Simulation summary

[r2SCAN meta-GGA] LiVS₃ in Cm, #8: density = 2.271 g/cm³, mean distance to the nearest neighbour = 2.180 Å, lattice constant a = 12.32 Å, lattice constant b = 3.720 Å, lattice constant c = 5.483 Å, β of the conventional cell = 116.3 °
[DFT (PBEsol)] hexagonal diamond elemental silicon in P6₃/mmc, #194, -1.5% biaxial strain in the (10-10) plane: lowest optical phonon at the zone centre (negative if imaginary) = 83.97 cm⁻¹, mean lattice thermal conductivity at 300 K = 99.74 W/(m K), lattice thermal conductivity across the c axis at 300 K = 104.9 W/(m K), lattice thermal conductivity along the c axis at 300 K = 89.43 W/(m K), mean lattice thermal conductivity at 300 K with a single isotope of each element = 104.5 W/(m K); vs lab value: unstrained Si (Fd-3m): thermal conductivity 144 W/(m K) (295 K), thermal conductivity 156 W/(m K) (300 K, handbook value); unstrained Si (diamond, Fd-3m): thermal conductivity 1.48 W/(cm K) (300 K)